DFT results

- N3Ru2Ta (No. 164), under 9 GPa: DFT-PBEsol computed VBM–CBM gap 0.00 eV
- C3Nb2Ta3Ti (No. 8), under biaxial strain of +1% in the (001) plane: DFT-PBEsol computed VBM–CBM gap 0.00 eV
- cubic CdCl3Cs: DFT-HSE06 computed VBM–CBM gap 3.13 eV; vs measured: CdCl3Cs (P63/mmc): optical gap = 4.75 eV (optical absorption)
- HfS7SeSn3 (No. 156): DFT (LDA) computed VBM–CBM gap 0.52 eV
- O2Sn (No. 180): DFT (LDA) computed VBM–CBM gap 1.67 eV; vs measured: O2Sn (P42/mnm): band gap = 3.47 eV (298 K)
- GeS3SeSi (No. 1): HSE06@PBE computed VBM–CBM gap 2.93 eV
- Ba2IN (No. 166): DFT-PBE computed VBM–CBM gap 1.15 eV
- Ga5AlAs6 (R3), +1.2% biaxial strain in the (0001) plane: DFT-PBE computed VBM–CBM gap 0.26 eV
- F6Li2Zr (No. 162): RPBE computed VBM–CBM gap 6.95 eV
- GeSi (No. 187): WC computed VBM–CBM gap 0.24 eV; vs measured: Si0.5Ge0.5 (alloy, amorphous): optical gap = 1.45 eV (film, hydrogenated a-Si,Ge:H, about 50 at.% Ge, glow discharge, Tauc plot)
- Co2PdPt (No. 65), +2% axial strain in the [001] direction: DFT-PBE computed VBM–CBM gap 0.00 eV
- cubic CsI3Pb: B3LYP computed VBM–CBM gap 2.37 eV
- BaO6SrTiZr (No. 131): DFT-PBEsol computed VBM–CBM gap 2.41 eV
- AsNb (No. 109), (110) biaxial strain, ε∥ = +2%, ε⊥ = 0: PW91 computed VBM–CBM gap 0.00 eV; vs measured: unstrained AsNb (I41md): band gap = 0 eV (metallic, no gap)
- defect chalcopyrite CdIn2Te4 (No. 82), in the CdGa2Te4 lattice: PBE0 computed VBM–CBM gap 2.20 eV; vs measured: unstrained CdIn2Te4 (I-4): band gap = 1.27 eV (optical absorption)
- AlGa3O6 (No. 8), -2% axial strain in the [001] direction: HSE06@PBE computed VBM–CBM gap 4.52 eV; vs measured: Al0.5Ga1.5O3 (alloy, monoclinic beta, C2/m): band gap = 5.15 eV (film, XPS energy loss onset)
- BiO10Sb2Ta (No. 38), in the TaSb2VO10 lattice: DFT-PBEsol computed VBM–CBM gap 1.13 eV
- AsTaTe4 (Cmmm), at 0.5 GPa: DFT-PBE computed VBM–CBM gap 0.00 eV
- AgAl3Cu (No. 8), +2.4% axial strain in the [100] direction: RPBE+D3 computed VBM–CBM gap 0.00 eV
- Ba2Cu3LuO6 (No. 123), under biaxial strain of -2.4% in the (001) plane: r2SCAN+SOC computed VBM–CBM gap 0.00 eV
- CsI (Fm-3m): GW (G0W0 from PBE) computed VBM–CBM gap 5.95 eV; vs measured: CsI (Pm-3m): band gap = 6.2 eV
- KNbSe3 (No. 160): DFT-PBEsol computed VBM–CBM gap 0.00 eV
- Ge4SnTe5 (No. 139): DFT-PBE computed VBM–CBM gap 0.20 eV
- LuTe (No. 225), in the LuSe lattice: DFT-PBE computed VBM–CBM gap 0.00 eV
- alpha-GeTe (R3m), at 2 GPa: DFT-HSE06 computed VBM–CBM gap 0.70 eV; vs measured: GeTe (R3m) at ambient pressure: optical gap = 0.8 eV (crystalline, approximate absorption edge, probably Burstein-shifted above the true gap)
- GaAlN2 (P3m1), +2% biaxial strain in the (11-20) plane: GLLB-SC computed VBM–CBM gap 4.08 eV
- N2NbTa (No. 5), (010) biaxial strain, ε∥ = +1%, ε⊥ = 0: DFT-PBE computed VBM–CBM gap 0.00 eV
- O8Sn3Zn2 (No. 12), under 3 GPa: PBE0@PBE computed VBM–CBM gap 4.07 eV
- HfSiO4 (Cmmm): HSEsol computed VBM–CBM gap 3.46 eV; vs measured: HfSiO4 (amorphous): band gap = 6.0 eV
- Cd4SeTe3 (No. 156): RPBE computed VBM–CBM gap 0.40 eV
- stishovite (SiO2) (P42/mnm): HSEsol computed VBM–CBM gap 7.44 eV; vs measured: optical gap = 8.75 eV (single crystal, 290 K, optical absorption threshold)
- Pb3S4Sn (No. 123), (110) biaxial strain, ε∥ = +2.4%, ε⊥ = 0: DFT (LDA) computed VBM–CBM gap 0.00 eV